First-principles data

Task: estimate the r²SCAN result for barium zinc oxide in P6$_{3}$/mmc, no. 194.
Answer: calculated energy gap 2.86 eV

Task: estimate the r2SCAN+D4 result for β-anhydrous oxalic acid.
Answer: calculated energy gap 3.69 eV

Q: What does HSE06 give for RbNaTe in Pbca?
A: The calculated energy gap is 2.62 eV.

Q: What does r²SCAN give for marcasite sodium hyperoxide?
A: The calculated energy gap is 0.76 eV.

Q: What does HSE06+D3 give for bismuth selenide iodide in R3m, no. 160?
A: The calculated energy gap is 1.94 eV.
In the lab, BiSeI (Pnma) shows an optical gap of 1.29 eV (roughly, at an unstated temperature, by diffuse reflectance, on a single crystal).

Q: What does r²SCAN give for CaAgSeF in P4/nmm?
A: The calculated energy gap is 1.57 eV.

Task: estimate the r²SCAN result for SrLu$_{2}$ZnO$_{5}$ in I4/mcm, no. 140.
Answer: calculated energy gap 4.05 eV

Task: estimate the HSE06 result for Tl4Ag2Se3 in C2/m.
Answer: calculated energy gap 0.28 eV

Q: What does HSE06 give for Ba$_{2}$LaBiO$_{6}$ in I4/m, no. 87?
A: The calculated energy gap is 3.54 eV.
As measured, Ba2LaBiO6 (C2/m) has a band gap of 1.6 eV (optical absorption).

Task: estimate the HSE06 result for MgAl2ZrN4 in R-3m.
Answer: calculated energy gap 2.73 eV

Task: estimate the HSE06 result for ordered Ge$_{1.5}$Si$_{0.5}$I$_{3}$ in P3m1, no. 156.
Answer: calculated energy gap 0.64 eV

Q: What does HSE06 give for strontium diiodide in I4/m, no. 87?
A: The calculated energy gap is 5.08 eV.